Cs$_{2}$NiO$_{2}$ in #139
functional: r2SCAN+U
computed least direct gap: 2.82 eV
computed band gap with spin-orbit coupling: 2.75 eV

Rb$_{2}$AgPS$_{4}$ in #2
functional: HSE06+D3
computed least direct gap: 3.75 eV
density: 3.37 g/cm³
energy above competing phases: 29 meV/atom
measured: band gap 2.6 eV (298 K, diffuse reflectance)

wurtzite-derived Mg$_{2}$SbN$_{3}$
functional: HSE
computed least direct gap: 2.73 eV

ordered BeSnSb$_{0.5}$P$_{1.5}$ in #5
functional: HSE
computed least direct gap: 1.11 eV